{"compound": "stishovite (SiO2)", "space_group": "P42/mnm", "system": "+2% uniaxial strain along [110]", "method": "DFT-PBEsol", "remark": "without LO-TO splitting", "highest Γ-point phonon frequency [cm-1]": 909, "measured": "unstrained SiO2 (rutile (stishovite), P42/mnm): highest zone-centre phonon 967 cm⁻¹ (Raman scattering)"}
{"compound": "AlP (aluminum phosphide)", "space_group": "No. 216", "system": "lattice fixed to that of AlAs", "method": "GW (G0W0@PBE)", "theoretical smallest valence-to-conduction band gap at the same k-point [eV]": 3.200, "measured": "unstrained AlP (F-43m): smallest direct gap 3.56 eV (300 K)"}
{"compound": "TiHfCN", "space_group": "No. 156", "method": "DFT-r2SCAN", "formation enthalpy [eV per atom]": -1.3}
{"compound": "InAlN₂", "space_group": "No. 156", "method": "HSE06@PBE", "theoretical band gap [eV]": 2.0, "measured": "Al0.5In0.5N (alloy, wurtzite, P63mc): optical gap 2.56 eV (film, sputtered on sapphire, degenerate n-type 10^20-10^21 cm-3, Burstein-Moss shifted)"}
{"compound": "Al3PSb2", "space_group": "I-4m2", "system": "+2.25% shear strain between [001] and [100]", "method": "PET-MAD-S 1.6+D3(BJ) (machine-learned potential)", "mean phonon thermal conductivity κ_ph at a temperature of 300 K [W/m·K]": 28.23, "phonon thermal conductivity perpendicular to the c-axis at 300 K [W/m·K]": 31.31, "isotopically pure lattice thermal conductivity κ_pure at 300 K, averaged over x, y and z [W/m·K]": 28.75}
{"compound": "α-boron", "space_group": "No. 166", "system": "(0001) in-plane biaxial strain of -3%", "method": "DFT-PBEsol", "lowest q = 0 optical phonon frequency ν_opt (minus sign if imaginary) [cm-1]": 486.6, "mean phonon thermal conductivity κ_ph at a temperature of 300 K [W/m·K]": 136.5, "phonon thermal conductivity perpendicular to the c-axis at 300 K [W/m·K]": 112.3, "c-axis lattice thermal conductivity at 300 K [W/m·K]": 184.7, "isotopically pure lattice thermal conductivity κ_pure at 300 K, averaged over x, y and z [W/m·K]": 159.9, "measured": "unstrained B (phase not stated): thermal conductivity 27 W/(m K) (300 K), thermal conductivity 28.6 W/(m K) (polycrystal, 293 K); unstrained B (β-B, R-3m): thermal conductivity 27 W/(m K)"}
{"compound": "In₂PAs", "space_group": "No. 166", "method": "GFN1-xTB (tight binding)", "volume [A^3/atom]": 20}
{"compound": "Al₄AsP₃", "space_group": "No. 215", "method": "DFT-PBEsol", "hole conductivity effective mass (directional harmonic mean) [m_e]": 0.321, "shear modulus (VRH average) [GPa]": 44.12, "Young's modulus (Voigt–Reuss–Hill average) [GPa]": 112.5, "highest Gamma-point phonon wavenumber of the calculated cell [cm-1]": 423.2, "energy of mixing ΔE_mix (reference states: AlAs and AlP, both in space group F4̄3m) [meV/atom]": 5.259, "isotropic Poisson ratio (VRH)": 0.275}
{"compound": "InP (indium phosphide)", "system": "(111) in-plane biaxial strain of +1%", "method": "GW (G0W0@PBE)", "theoretical band gap [eV]": 1.1, "measured": "unstrained InP (F-43m): band gap 1.42 eV"}
{"compound": "rock-salt potassium iodide", "method": "DFT (LDA)", "volume [A^3/atom]": 40, "measured": "volume 43.78 Å³/atom (diffraction)"}
{"compound": "alpha-lithium oxide", "system": "(111) in-plane biaxial strain of -1.2%", "method": "HSE06@PBE", "theoretical band gap [eV]": 6.7, "measured": "unstrained Li2O (Fm-3m): band gap 8.0 eV"}
{"compound": "GaAlAs₂", "space_group": "No. 156", "method": "DFT-PBEsol", "volume [A^3/atom]": 23}